1. Sr3Cu2Sc2O5S2 (space group I4/mmm), on the r2SCAN structure: B3LYP calculated E_g^dir 3.50 eV [expt.: band gap 3.14 eV (undoped)]
2. Ba2YTaO6 (space group Fm-3m): r2SCANh calculated E_g^dir 4.85 eV [expt.: band gap 4.6 eV (powder, diffuse reflectance)]
3. PbBiO2Cl (space group Cmcm), on the r2SCAN structure: PBE0 calculated E_g^dir 3.78 eV [expt.: optical gap 2.45 eV (at an unstated temperature, by diffuse reflectance, on a powder)]
4. Tb4GaSbS9 (space group Aea2), on the r2SCAN structure: mBJ (remark: 4f levels left out) calculated E_g^dir 3.00 eV [expt.: band gap 2.44 eV (orthorhombic)]
5. bixbyite In2O3 (space group Ia-3): PBE+D3 calculated E_g^dir 1.03 eV [expt.: band gap 2.8 eV (cubic, direct)]
6. YbPO4 (space group I4_1/amd): HSE06+D3 calculated E_g^dir 4.81 eV
7. wittichenite BiCu3S3: HSE06 calculated E_g^dir 1.83 eV [expt.: BiCu3S3 (P212121): smallest direct gap 1.18 eV (film, 80 K, optical absorption onset)]
8. SrIn2O4 (space group Pnma), on the r2SCAN structure: DD-RSH-CAM with spin-orbit coupling calculated E_g^dir 4.63 eV [expt.: band gap 3.6 eV (tunnel structure)]